Simulation summary

According to HSEsol, NbWSSe3 (P3m1, trigonal) has a theoretical E_gap of 0.0 eV.
According to CHGNet 0.3.0+D3(BJ) (machine-learned potential), Cs2KMoBrF5 (I4mm, tetragonal) (biaxial ε_∥ = -1.5%, (001) plane) has a softest optical mode frequency at q = 0 (negative if unstable) of 38.65 1/cm.
At the vdW-DF2 level, LuZrSbO6 (P312, trigonal) (remark: without LO-TO splitting) shows an ω_max(Γ) of 619 1/cm.
At the PET-MAD-S 1.6 (machine-learned potential) level, CsRbAuAs (Ama2, orthorhombic) shows a B_0 of 17 GPa.
At the DFT-r2SCAN level, NiSi (P4/nmm, tetragonal) shows a D(E) averaged from about 0.2 eV below to about 0.2 eV above E_F of 0.268 states/eV per atom and an avg. Fermi velocity v_F of 5.992 10⁵ m/s.
According to DFT-HSE06, ordered InP0.4As0.6 (Cm, monoclinic) (external pressure of 6 GPa) has a softest optical mode frequency at q = 0 (negative if unstable) of 46.68 1/cm.
According to SevenNet-0 (machine-learned potential), CoPt2NiSi2 (R3m) (+0.75% biaxial strain in the (0001) plane) (remark: doubtful: it relaxed to a cell whose proportions differ from the given one's by over 8%) has a softest optical mode frequency at q = 0 (negative if unstable) of 67.51 1/cm.
At the DFT-r2SCAN level, Ru2PtPd (P4/mmm, tetragonal) shows a formation energy per atom of 0.2 eV per atom.
At the HSE06+D3(BJ) level, ZrTeS4 (P2/m, monoclinic) shows a theoretical min. direct gap of 1.433 eV.
At the DFT-PBEsol level, Ga2AlP3 (Cmc21, orthorhombic) shows a formation energy per atom of -0.5 eV per atom.
At the DFT-HSE06 level, NiAu7 (Fm-3m) shows a theoretical E_gap of 0.0 eV.
At the DFT-PBEsol level, MnCuZn6 (P4/mmm, tetragonal) (biaxial ε_∥ = +2%, (001) plane) (remark: doubtful) shows a degree of spin polarisation around E_F of -22.82 % and an E_strain of 0.267 meV/atom.
According to DFT-PBEsol, YAu3P (I4mm) has an average volume per atom of 19 Å³/atom.
At the rev-vdW-DF2 level, Ge2Bi2Se5 (R3m) shows a formation energy per atom of -0.3 eV per atom.
According to SevenNet-0 (machine-learned potential), ScNbO4 (C2/c, monoclinic) has an elastic-constant Debye temperature T_D of 483.0 K.
At the B3PW91 level, Na2ScInBr6 (R3) shows a theoretical E_gap of 3.7 eV.
According to SCAN, Ru2B3 (P63/mmc) has a theoretical E_gap of 0.0 eV.
According to DFT-PBEsol, Mn2RuC6As6 (P-31m, trigonal) has a softest optical mode frequency at q = 0 (negative if unstable) of 14.11 1/cm.
According to rSCAN, BaAg2As2 (P4/mmm, tetragonal) has an average volume per atom of 24 Å³/atom. When BaAg2As2 (I4/mmm) is measured, the volume is 23.02 Å³/atom (295 K, diffraction).
At the rVV10 level, ordered ZrS0.5SeTe0.5 (Pm, monoclinic) (+0.8% strain applied along the [001] axis) shows a softest optical mode frequency at q = 0 (negative if unstable) of 48.25 1/cm.
According to SCAN+rVV10, BaCdS2O8 (R-3, rhombohedral) (in the BaMgS2O8 lattice) has a theoretical E_gap of 5.6 eV.
According to PET-OMat-S (machine-learned potential), ScZrRuFe (F-43m, cubic) has a softest optical mode frequency at q = 0 (negative if unstable) of 178.3 1/cm.
At the DFT-r2SCAN level, MgZn2S3 (P3m1, trigonal) (biaxial ε_∥ = -0.5%, (0001) plane) shows an average volume per atom of 20 Å³/atom.
At the LDA+U level, ThCr2Si2-type GdIr2Si2 shows a D(E) averaged from about 0.4 eV below to about 0.4 eV above E_F of 0.345 states/eV per atom and a largest atomic spin magnetic moment of 6.933 μB.